Calculated properties

formula & space group & method & heat of formation [eV per atom] & experiment \\
\hline
intermetallic Sc4Ir3 & No. 166 & r2SCAN meta-GGA & -0.99 & - \\
RaSiO3 & No. 2 & r2SCAN meta-GGA & -3.14 & - \\
ordered SnSe0.5S0.5 & No. 11 & r2SCAN+rVV10 & -0.50 & - \\
strontium zinc oxide SrZn2O3 & No. 36 & r2SCAN meta-GGA & -2.07 & - \\
BaCaZr8(PO4)12 & No. 2 & r2SCAN+rVV10 & -3.05 & - \\
hafnium titanium nitride Hf2TiN3 & No. 194 & r2SCAN meta-GGA & -1.84 & - \\
Sc2GeTe4 & No. 166 & r2SCAN+rVV10 & -0.97 & - \\
tetraarsenic trisulfide & No. 62 & HSE06+D3 & -0.08 & - \\
ordered ScSe0.25S0.75 & No. 65 & r2SCAN meta-GGA & -2.04 & - \\
lanthanum monogermanide & No. 63 & r2SCAN meta-GGA & -0.94 & - \\
intermetallic BaPt2Pb2 & No. 11 & r2SCAN meta-GGA & -0.65 & - \\
SiSeS & No. 14 & HSE06+D3 & -0.61 & - \\
lanthanum cobalt silicide La2CoSi & No. 11 & r2SCAN meta-GGA & -0.40 & - \\
intermetallic MgCoNi & No. 38 & r2SCAN+rVV10 & -0.05 & - \\
PtAs2 & C2/c & HSE06 hybrid DFT & -0.50 & PtAs2 (Pa-3): formation enthalpy -175.7 kJ/mol, or -0.6071 eV/atom (powder, 298 K, torsion effusion decomposition pressures) \\
intermetallic Mn2VGa & No. 123 & r2SCAN meta-GGA & -0.29 & - \\
A15 Nb3Pt & Pm-3n & r2SCAN meta-GGA & -0.46 & - \\
barium zirconium nitride BaZrN2 & No. 129 & r2SCAN meta-GGA & -1.53 & - \\
YIrSn & Pnma & r2SCAN meta-GGA & -0.91 & - \\
silver magnesium gallium selenide AgMgGaSe3 & No. 20 & r2SCAN+rVV10 & -0.82 & - \\
ordered CdTe0.2Se0.8 & No. 119 & r2SCAN meta-GGA & -0.72 & - \\
Sr2GaGeN & P21/m & r2SCAN meta-GGA & -0.81 & - \\
potassium sodium antimonide K2NaSb & No. 63 & r2SCAN+rVV10 & -0.52 & - \\
barium zinc phosphide Ba2ZnP2 & No. 72 & r2SCAN+rVV10 & -1.11 & - \\